Mg(ClO4)2 (P21/c): theory against experiment

Volume
- calculated, r2SCAN+rVV10: 12.46 Å³/atom
- calculated, r2SCAN: 12.86 Å³/atom
- expt.: 12.82 Å³/atom (296 K, diffraction)

Formation energy
- calculated, r2SCAN: -0.528 eV/atom
- calculated, r2SCAN+rVV10: -0.592 eV/atom
- expt.: -588.3 kJ/mol, or -0.5543 eV/atom (formation enthalpy, 298 K)

Density
- calculated, r2SCAN: 2.62 g/cm³
- calculated, r2SCAN+rVV10: 2.7 g/cm³
- expt.: 2.6 g/cm³ (given as specific gravity)